DFT results

r2SCAN predicts that tetragonal garnet calcium metagermanate has a cell volume per atom of 12.1 A^3/atom. When CaGeO3 (Pnma) is measured, the volume is 10.32 Å³/atom (diffraction). r2SCAN predicts that CdZnGa4Se4S4 in P-42m has a ρ of 4.58 g/cm3, a signed distance to the hull of all other phases (positive above) of 35 meV/atom and an atomisation energy per atom of 3.34 eV atom⁻¹. r2SCAN predicts that Hf4AgHg2N2 in P2/m has a ρ of 13.70 g/cm3, a signed distance to the hull of all other phases (positive above) of 43 meV/atom, an atomisation energy per atom of 5.23 eV atom⁻¹ and a N(EF) of 0.29 per eV per atom. RPBE gives the (010) surface of Mn5FeN2 in Cmmm a RPBE-calculated hydrogen adsorption energy ΔE_H* of -0.26 eV, a RPBE-calculated nitrogen adsorption energy ΔE_N* of -0.76 eV and a RPBE adsorption energy of H relative to that of N of 0.49 eV.